First-principles data

At the PET-OMat-S (machine-learned potential) level, B4BiAsSb2 [Amm2, #38] ((001)-plane biaxial strain: +0.8%) shows a volume of 18.1 Å³ per atom.

According to SevenNet-0 (machine-learned potential), SmSF [R-3m] has a volume of 20.6 Å³ per atom. Experimentally, SmSF (P4/nmm) has a volume of 17.18 Å³/atom (diffraction).

At the DFT-PBEsol level, Ni2CuAl4 [C2/m, #12] (remark: without LO-TO splitting) shows a highest zone-center phonon of 372 cm⁻¹.

According to DFT-r2SCAN, CoPd3Ni3 [R3m] has a magnetic moment of 0.77 μB per atom.

At the HSEsol level, CoAu3In2 [Cm, #8] shows a calculated band gap of 0.00 eV.

According to optB88-vdW, HfSnSe4 [P-3m1] (+1% biaxial strain in the (0001) plane) has a calculated band gap of 0.39 eV.

According to r²SCAN-L, WC-type ZrTe (uniaxial [11-20] strain of +1.2%) has a density of states within about 0.2 eV of the Fermi level of 0.164 states/eV per atom, a mean Fermi velocity of 2.597 10⁵ m/s, an energy relative to the unstrained cell of 0.884 meV/atom and a uniaxial stress, positive in tension of 1.070 GPa.

According to DFT (LDA), CdI2-type NiO2 (remark: doubtful: it relaxed to a cell whose proportions differ from the given one's by over 8%) has a hole mass (harmonic mean over directions) of 3.154 m_e.

At the DFT-r2SCAN level, Mg2Hg3Zn2Te7 [R3m, #160] shows a volume of 33.0 Å³ per atom.

At the DFT-r2SCAN level, SnMoO4 [I41md, #109] shows a magnetic moment of 0.33 μB per atom.

According to DFT-PBEsol, VMnPd6 [P4/mmm, #123] has a volume of 14.2 Å³ per atom.

According to DFT-r2SCAN, Ag7Au [C2/m, #12] has a bulk modulus of 109 GPa.

According to DFT-PBEsol, Co2Ag2CuRh [C2/m, #12] has a mean distance from the Rh site to its 12 nearest neighbours of 2.710 Å.

According to r²SCAN+D3(BJ), C6H8S4 [P1, #1] (under an applied pressure of 4 GPa) has a density of 1.810 g/cm³, a mean distance to the nearest neighbour of 1.233 Å and a mean distance from the S site to its first shell of neighbours of 1.578 Å.

According to DFT-PBEsol, RhPdP [P4/nmm, #129] (constrained to the RhPdAs lattice) has a density of states within about 0.2 eV of the Fermi level of 0.174 states/eV per atom, a shear modulus (Hill average) of 39.57 GPa, a Young's modulus (Hill average) of 106.5 GPa, an elastic constant C11 of 181.2 GPa, an elastic constant C12 of 104.6 GPa and an elastic constant C13 of 56.79 GPa.

According to v2-sregTM, Sr2Sc2O5 [P4/mmm, #123] has a calculated band gap of 1.93 eV.

According to r²SCAN+D3(BJ), C2H6Te2 [P212121, #19] has a hole mass (harmonic mean over directions) of 1.141 m_e.

According to DFT-PBEsol, MgZn4STe4 [I-4m2, #119] (uniaxial [110] strain of +4.5%) has a volume of 27.3 Å³ per atom.

According to DFT-HSE06, BaLi4Sb2 [R-3m, #166] has an onset of strong absorption (10 per μm) of 2.047 eV, a reflectance at 589 nm of 36.65 %, a refractive index at 589 nm of 3.952, an extinction coefficient at 589 nm of 0.658, a refractive index at 193 nm of 1.006 and an extinction coefficient at 193 nm of 1.959.

At the DFT-HSE06 level, TaWCo3Ni3 [Amm2, #38] shows a calculated band gap of 0.00 eV.

According to DFT-r2SCAN, RbBrCl2 [R-3m] (-1% biaxial strain in the (0001) plane) (remark: doubtful) has a hole mass (harmonic mean over directions) of 1.924 m_e.

According to TM, Mn4RhPt [F-43m] (remark: not the ground state) has a formation energy of 0.01 eV per atom.

At the SevenNet-0 (machine-learned potential) level, TaVSi [P4/nmm, #129] shows a shear modulus (Hill average) of 30.72 GPa, a Young's modulus (Hill average) of 87.52 GPa, an elastic constant C11 of 195.0 GPa, an elastic constant C12 of 194.1 GPa, an elastic constant C13 of 170.9 GPa and an elastic constant C33 of 295.6 GPa.

At the MS-B86bl level, NaInO2 [R-3m, #166] (uniaxial [1-100] strain of -0.8%) shows an energy relative to the unstrained cell of 0.585 meV/atom and a uniaxial stress, positive in tension of -1.513 GPa.